Computed values

cuprite (Cu2O) | PBE+U | compression modulus: 97 GPa [expt.: bulk modulus 114.4 GPa (cubic cuprite-type)]
Co (space group Fm-3m, No. 225) | DFT-PBE | compression modulus: 215 GPa [expt.: bulk modulus 182 GPa (300 K)]
NbZn (space group P4/mmm, No. 123) | DFT-PBEsol | compression modulus: 162 GPa
Pd3Fe (space group Pm-3m, No. 221), cell parameters taken from Ni3Fe | SevenNet-0 (machine-learned potential) | compression modulus: 246 GPa [expt.: Pd3Fe (atomically ordered cubic (Cu3Au type), Pm-3m): bulk modulus 188 GPa (single crystal, high-pressure single-crystal neutron diffraction)]
NbZr2MoB8 (space group Pmmm, No. 47) | PET-OMat-S (machine-learned potential) | compression modulus: 253 GPa
AlInO3 (space group R3c, No. 161) | MACE-MPA-0 (machine-learned potential) | compression modulus: 167 GPa
Bi2ScAlO6 (space group P4/mmm, No. 123) | DFT-PBEsol | compression modulus: 182 GPa
AuCu3-type YTl3 | PET-OMat-S (machine-learned potential) | compression modulus: 45 GPa
ZrTaNb4N6 (space group P3m1, No. 156) | PET-OMat-S (machine-learned potential) | compression modulus: 260 GPa
ZrVH4 (space group R-3m) | MACE-MPA-0 (machine-learned potential) | compression modulus: 143 GPa
ordered Sn0.625Ge0.375 (space group P-43m, No. 215) | DFT-r2SCAN | compression modulus: 51 GPa
PbGeSi4N8 (space group R3m, No. 160) | GFN1-xTB (tight binding) | compression modulus: 192 GPa
Mg6SnO7 (space group R-3m) | MACE-MPA-0 (machine-learned potential) | compression modulus: 140 GPa
Pt4Co2Ge3 (space group Amm2, No. 38) | PET-OMat-S (machine-learned potential) | compression modulus: 177 GPa
MoCoNi (space group P3m1) | PET-OMat-S (machine-learned potential) | compression modulus: 194 GPa
Hf3NbO8 (space group Amm2) | SevenNet-l3i5 (machine-learned potential) | compression modulus: 167 GPa